Bi2WO6 [Cmce]; GLLB-SC; computed bandgap: 1.48 eV
GaSi2Sr [P4/mmm], under 0.5 GPa; revPBE; computed bandgap: 0.00 eV
MgO6Sn5, 2D sheet; DFT-PBE; computed bandgap: 2.74 eV
Zn2SiO4 [I-42d]; HSE06@PBE; computed bandgap: 4.69 eV [observed: Zn2SiO4 (willemite, R-3): band gap = 5.4 eV]
AlGa2P2Sb [I-4m2]; HSE06@PBE; computed bandgap: 1.14 eV
CdSSeZn [P3m1], under 2 GPa; PW91; computed bandgap: 0.72 eV [observed: Cd0.5Zn0.5S0.5Se0.5 (wurtzite, P63mc): band gap = 2.45 eV (film, 300 K, optical transmission)]
GaN3Y2 [I4/mmm]; PBE0@PBE; computed bandgap: 2.49 eV
manganese germanium nitride [P3m1], (0001) in-plane biaxial strain of +2%, no out-of-plane cell relaxation; DFT-PBEsol (remark: not the ground state); computed bandgap: 0.00 eV [observed: unstrained MnGeN2 (Pna21): band gap = 2.5 eV (powder, diffuse reflectance)]
CaF4Pb [R-3m]; r²SCAN+rVV10; computed bandgap: 4.92 eV
corundum-type dimanganese trioxide; LAK; computed bandgap: 0.00 eV [observed: Mn2O3 (ζ, perovskite, P-1): band gap = 0.45 eV (direct)]
GeIrRuSi [Pmn2_1]; DFT-PBEsol; computed bandgap: 0.00 eV
BiSb3Se2Te4 [Cm]; RPBE; computed bandgap: 0.19 eV